Computed values

| crystal | symmetry | system | experiment | theory | result |
|---|---|---|---|---|---|
| Os1 P4 Si4 | P1 | uniaxially strained by -1.5% along [010] | - | hybrid DFT (HSE06) | calculated band gap 2.0 eV |
| Al3 Bi3 Cd3 S2 Se1 | Cm | - | - | hybrid DFT (HSE06) | volume 29 Å³ per atom |
| Nb3 O8 Se1 | C2/m | - | - | HISS | calculated band gap 0.0 eV |
| Co1 Pt3 | C2/m | (001) in-plane biaxial strain of +2.4% | unstrained Co0.25Pt0.75 (Pm-3m): saturation moment per atom 0.61 μB | HSE12s | magnetic moment 0.9 μB per atom |